Simulation summary

SnGe2Se3 (P3m1) / PBEsol (remark: doubtful) / G_VRH 31.77 GPa / Hill-averaged Young's modulus 78.54 GPa / elastic tensor component C11 109.5 GPa / elastic tensor component C12 24.62 GPa / elastic tensor component C13 33.78 GPa / elastic tensor component C33 58.19 GPa
Ti2Ni (Fm-3m) / MACE-MPA-0 (machine-learned potential) (remark: without LO-TO splitting) / ω_max(Γ) 205 cm⁻¹
Al7Ir (C2/m), at 3 GPa / PBEsol / unit-cell parameter a 9.573 angstrom / length of lattice vector b 5.515 angstrom / unit-cell edge length c 4.748 angstrom / density ρ 5.355 g cm⁻³ / mean nearest-neighbour distance 2.698 angstrom / mean distance between the iridium site and the 12 closest atoms 2.738 angstrom
W2MoO9 (Cmmm), +3% uniaxial strain along [001] / r2SCAN+rVV10 / atomic volume 15.2 Å3/atom
Ge2SiC (P-6m2) / LDA (remark: without LO-TO splitting) / ω_max(Γ) 505 cm⁻¹
TiSiO4 (C2) / MACE-MPA-0 (machine-learned potential) (remark: without LO-TO splitting) / ω_max(Γ) 1099 cm⁻¹
monoclinic zirconium(IV) oxide (P21/c) / HSE06@PBE / calculated direct gap Eg,dir 5.628 eV; vs experiment: smallest direct gap 5.3 eV (monoclinic, electron energy loss spectroscopy)
ordered In0.5Ga0.5Se (R3m), +2% biaxial strain in the (0001) plane / PBE+D3(BJ) / ε⊥ (normal to the (0001) plane) -1.448 %
alpha-quartz silicon(IV) oxide (P3221), +2% uniaxial strain along [1-100] / rigid-ion Morse (force field) / energy difference ΔE with respect to the unstrained lattice 1.184 meV/atom / longitudinal stress in uniaxial tension (+) or compression (−) 1.502 GPa
Nb2MoSi6 (C222), -2.25% biaxial strain in the (001) plane, other dimensions held / MACE-MPA-0 (machine-learned potential) / energy difference ΔE with respect to the unstrained lattice 23.60 meV/atom / half-trace of the in-plane stress tensor (compression negative) -12.69 GPa
HfMg2GeO6 (R3) / PBE / formation energy per atom -2.58 eV/atom
Cd2Hg3Se2Te3 (Imm2), +3% biaxial strain in the (001) plane, other dimensions held / Stillinger-Weber (force field) / energy difference ΔE with respect to the unstrained lattice 17.03 meV/atom / half-trace of the in-plane stress tensor (compression negative) 2.751 GPa
SrHgPBr (Pmm2), +2% uniaxial strain along [010], other dimensions held / PBE+D3(BJ) / energy difference ΔE with respect to the unstrained lattice 1.929 meV/atom / longitudinal stress in uniaxial tension (+) or compression (−) 1.062 GPa
Hf2YLaO7 (Imma) / PBEsol / atomic volume 13.3 Å3/atom
B2AsSb (P-4m2) / PBE / G_VRH 100.6 GPa / Hill-averaged Young's modulus 232.4 GPa / elastic tensor component C11 256.5 GPa / elastic tensor component C12 18.25 GPa / elastic tensor component C13 59.55 GPa
InCu2ScO4 (P2/m), -3% uniaxial strain along [100] / SevenNet-0 (machine-learned potential) / energy difference ΔE with respect to the unstrained lattice 4.668 meV/atom / longitudinal stress in uniaxial tension (+) or compression (−) -3.589 GPa
RuRh (C2), -1% biaxial strain in the (010) plane / PET-OMAD-S (machine-learned potential) / atomic volume 13.2 Å3/atom
NiMgO2 (C2/m) / PBEsol (remark: not the ground state) / conduction-band effective mass 1.17 m₀
GeSi5C6 (Cm), on the lattice of PbSi5C6 / PBEsol / calculated direct gap Eg,dir 1.547 eV
CdYRbN2 (P222), +2.4% biaxial strain in the (100) plane / PBEsol / atomic volume 25.2 Å3/atom
zinc-blende indium monophosphide, +2.4% biaxial strain in the (110) plane, other dimensions held / PBE / energy difference ΔE with respect to the unstrained lattice 11.93 meV/atom / half-trace of the in-plane stress tensor (compression negative) 3.139 GPa
Hf3Ga2C4P (R3m) / PET-MAD-S 1.6 (machine-learned potential) / min. optical phonon freq. at Γ (imag. as negative) -31.51 cm⁻¹
TiHf2O6 (Immm) / LDA / calculated direct gap Eg,dir 1.597 eV
Sn (Fd-3m), at 8 GPa / PBEsol / G_VRH 24.41 GPa / Hill-averaged Young's modulus 66.37 GPa / elastic tensor component C11 99.91 GPa / elastic tensor component C12 68.36 GPa / elastic tensor component C44 32.70 GPa; vs experiment: Sn (Fd-3m) at ambient pressure: C11 70 GPa (inelastic neutron scattering data), C12 29.3 GPa (semiconducting form); Sn (I41/amd) at ambient pressure: Young's modulus 45 GPa (approximate); Sn (gray tin, Fd-3m) at ambient pressure: C44 36.2 GPa (300 K); Sn (tetragonal, I41/amd) at ambient pressure: shear modulus 20.4 GPa (polycrystal)